With SevenNet-0 (machine-learned potential), we obtain for TiCoSi (P-62m) (-0.5% biaxial strain in the (0001) plane) a V/N of 13 Å3/atom.
Calculations on MgSc2SnO6 (#44) with GGA-PBEsol yield a V/N of 12 Å3/atom.
With GGA-PBE, we obtain for VTaCSi (R3m) a V/N of 13 Å3/atom.
With GGA-PBE, we obtain for ZrNb3 (#65) (+2.4% (001) biaxial strain) a V/N of 19 Å3/atom.
Experimentally, PtIn2 (Fm-3m) has a volume of 21.37 Å³/atom (diffraction). With r²SCAN, we obtain for fluorite-type PtIn2 a V/N of 22 Å3/atom.
Calculations on BeAu4O6 (#166) with MACE-MPA-0 (machine-learned potential) yield a V/N of 15 Å3/atom.
Calculations on NaMgHBr2 (Pmmm) with CHGNet 0.3.0 (machine-learned potential) yield a V/N of 22 Å3/atom.
Calculations on KLi2AuO2 (#107) with vdW-DF-C09 yield a V/N of 14 Å3/atom.
With MACE-MPA-0 (machine-learned potential), we obtain for SnGe4S5 (I4/mmm) a V/N of 22 Å3/atom.
In experiments on unstrained RbBr (Fm-3m), the volume is 40.65 Å³/atom (diffraction). Calculations on RbBr (Pm-3m) (+2% biaxial strain in the (001) plane) with PBEsol+D3(BJ) yield a V/N of 33 Å3/atom.
With GGA-PBEsol, we obtain for BaCaTi2O6 (I-42m) (+1.2% biaxial strain in the (100) plane) a V/N of 12 Å3/atom.
With GGA-PBEsol, we obtain for ThGa2C (#166) a V/N of 19 Å3/atom.
Experimentally, Si3N4 (P63/m) has a volume of 10.39 Å³/atom (200 K, diffraction). Calculations on willemite-II Si3N4 with GGA-PBE yield a V/N of 10 Å3/atom.
Calculations on GaB5N6 (#189) (-1.6% (11-20) biaxial strain) with SevenNet-0+D3(BJ) (machine-learned potential) (remark: doubtful: it relaxed to a cell whose proportions differ from the given one's by over 8%) yield a V/N of 10 Å3/atom.
Calculations on Mg16Sc6Co7 (#225) with GGA-PBE yield a V/N of 18 Å3/atom.
In experiments on unstrained SiO2 (P3121), the volume is 12.56 Å³/atom (diffraction). With Tersoff (force field), we obtain for SiO2 (#63) (+1% (100) biaxial strain) a V/N of 20 Å3/atom.
With GGA-PBE, we obtain for K2CuSb (#63) a V/N of 33 Å3/atom.
Calculations on Ta2CrC3 (#12) with SevenNet-l3i5 (machine-learned potential) yield a V/N of 10 Å3/atom.
Calculations on LuNbSe4 (#187) with LDA yield a V/N of 22 Å3/atom.
With SevenNet-l3i5 (machine-learned potential), we obtain for AlTaN2O (#12) (+0.8% (001) biaxial strain) a V/N of 12 Å3/atom.
Calculations on Ga2AlBN4 (#6) (-2% (001) biaxial strain) with LDA yield a V/N of 9 Å3/atom.
With rev-vdW-DF2, we obtain for ordered MoS1.5Se0.5 (#31) a V/N of 19 Å3/atom.
With MACE-MPA-0+D3(BJ) (machine-learned potential), we obtain for ordered CsSnCl1.5Br1.5 (#115) (+3.6% [100] uniaxial strain) a V/N of 38 Å3/atom.
With GGA-PBEsol, we obtain for SnC (#186) a V/N of 16 Å3/atom.